Calculated properties

According to the Hubbard-I limit (on PBEsol, with multiplets scaled to measurement), trigonal EuHfO6Sb [P312, no. 149] has an ECT (VB → 4f) of 3.2 eV and a Hubbard-I lanthanide valency of 3. According to the Hubbard-I limit (on PBEsol, with multiplets scaled to measurement), tetragonal AsO4Yb [I4_1/amd, no. 141] has an ECT (VB → 4f) of 4.3 eV and a Hubbard-I lanthanide valency of 3. At the the Hubbard-I limit (on PBEsol, with multiplets scaled to measurement) level, triclinic Ba2BiEuO6 [P-1, no. 2] shows an ECT (VB → 4f) of 3.4 eV and a Hubbard-I lanthanide valency of 3. According to the Hubbard-I limit (on PBEsol, with multiplets scaled to measurement), trigonal EuGeO6Sb [P312, no. 149] has an ECT (VB → 4f) of 3.25 eV and a Hubbard-I lanthanide valency of 3. At the the Hubbard-I limit (on PBEsol, with multiplets scaled to measurement) level, orthorhombic CsEuO3Zn [Cmcm, no. 63] shows an ECT (VB → 4f) of 2.87 eV and a Hubbard-I lanthanide valency of 3. According to the Hubbard-I limit (on PBEsol, with multiplets scaled to measurement), trigonal AlEuO6Te [P312, no. 149] has an ECT (VB → 4f) of 3.3 eV and a Hubbard-I lanthanide valency of 3. According to the Hubbard-I limit (on PBEsol, with multiplets scaled to measurement), EuB3O6 [C2/c] has an ECT (VB → 4f) of 3.0 eV and a Hubbard-I lanthanide valency of 3. At the the Hubbard-I limit (on PBEsol, with multiplets scaled to measurement) level, tetragonal BaEu2O5Pd [P4/mbm, no. 127] shows an ECT (VB → 4f) of 2.4 eV and a Hubbard-I lanthanide valency of 3. At the the Hubbard-I limit (on PBEsol, with multiplets scaled to measurement) level, trigonal Eu2Na2O5Zn [P3m1, no. 156] shows an ECT (VB → 4f) of 3.29 eV and a Hubbard-I lanthanide valency of 3. At the the Hubbard-I limit (on PBEsol, with multiplets scaled to measurement) level, orthorhombic EuO3Sc shows an ECT (VB → 4f) of 3.2 eV and a Hubbard-I lanthanide valency of 3. According to the Hubbard-I limit (on PBEsol, with multiplets scaled to measurement), tetragonal Eu2Hf2O5S2 [I4/mmm, no. 139] has an ECT (VB → 4f) of 1.9 eV and a Hubbard-I lanthanide valency of 3. According to the Hubbard-I limit (on PBEsol, with multiplets scaled to measurement), NaEuO(SO4) [Cmme] has an ECT (VB → 4f) of 2.9 eV and a Hubbard-I lanthanide valency of 3. According to the Hubbard-I limit (on PBEsol, with multiplets scaled to measurement), cubic Ba2EuO6Sb [Fm-3m, no. 225] has an ECT (VB → 4f) of 3.37 eV and a Hubbard-I lanthanide valency of 3. At the the Hubbard-I limit (on PBEsol, with multiplets scaled to measurement) level, orthorhombic BaEu2O5Zn [Immm, no. 71] shows an ECT (VB → 4f) of 3.02 eV and a Hubbard-I lanthanide valency of 3. At the the Hubbard-I limit (on PBEsol, with multiplets scaled to measurement) level, monoclinic EuO5TiY [P2_1/m, no. 11] shows an ECT (VB → 4f) of 3.41 eV and a Hubbard-I lanthanide valency of 3. At the the Hubbard-I limit (on PBEsol, with multiplets scaled to measurement) level, orthorhombic EuGaO3 [Pnma, no. 62] shows an ECT (VB → 4f) of 3.1 eV and a Hubbard-I lanthanide valency of 3. According to the Hubbard-I limit (on PBEsol, with multiplets scaled to measurement), cubic EuO6SbSr2 [Fm-3m, no. 225] has an ECT (VB → 4f) of 3.6 eV and a Hubbard-I lanthanide valency of 3. At the the Hubbard-I limit (on PBEsol, with multiplets scaled to measurement) level, EuWO4Cl [C2/m] shows an ECT (VB → 4f) of 3.0 eV and a Hubbard-I lanthanide valency of 3.